Simulation summary

The (001) surface of rock-salt AgCl [Fm-3m] (10.9 Å film) was studied in HSE06@PBE, where its calculated band gap equals 2.55 eV. When bulk AgCl (Fm-3m) is measured, the band gap is 3.25 eV.
tetragonal HfNi4As2 [P42/mnm] was studied in LDA, where its calculated band gap equals 0.00 eV.
A (110) slab of orthorhombic NiSi [Pnma] (thickness t = 5.6 Å) was studied in r2SCAN+rVV10, where its calculated band gap equals 0.00 eV. Experiment gives bulk NiSi (Pnma) a band gap of 0 eV (metallic, no gap).
A sheet of BiSbSe2Te [R3m] (1 layer) was studied in HSE06, where its calculated band gap equals 1.30 eV. Experiment gives bulk BiSbSe2Te (tetradymite solid solution, R-3m) a band gap of 0.3 eV (77 K, scanning tunneling spectroscopy).
Within LDA, B4 ZnO is found to have a calculated band gap of 0.65 eV. Experimentally, ZnO (P63mc) has a band gap of 3.44 eV (0 K).
A (010) slab of Pt2Mo-type VNi2 [Immm] (thickness t = 7.1 Å) was studied in r2SCAN, where its calculated band gap equals 0.00 eV.
monoclinic HfSn2SSe5 [Cm] was studied in LDA (remark: doubtful: the gap is so narrow that the bands may be crossed or inverted), where its calculated band gap equals 0.03 eV.
Within LAK, PtRhCo4Ni2Al8 [I4/mmm] is found to have a calculated band gap of 0.00 eV.
The (100) surface of CuSe2 [Pnnm] (10.1 Å film) was studied in revPBE, where its calculated band gap equals 0.00 eV. When bulk CuSe2 (phase not stated) is measured, the band gap is 0 eV (a metal, no gap).
Within HSE06, trigonal ordered PbS0.5Se0.5 [P3m1] is found to have a calculated band gap of 0.28 eV. In the lab, PbS0.5Se0.5 (alloy, Fm-3m) shows a band gap of 0.33 eV (300 K).
A (110) slab of monoclinic InGaS3 [C2/m] (thickness t = 11.0 Å) was studied in r2SCAN, where its calculated band gap equals 0.49 eV. In the lab, bulk InGaS3 (P61) shows a band gap of 2.73 eV (imaging spectroscopic ellipsometry).
An atomically thin sheet of rhombohedral SnSb2S2Te2 [R3m] (1 layer thick) was studied in HSE06, where its calculated band gap equals 0.63 eV.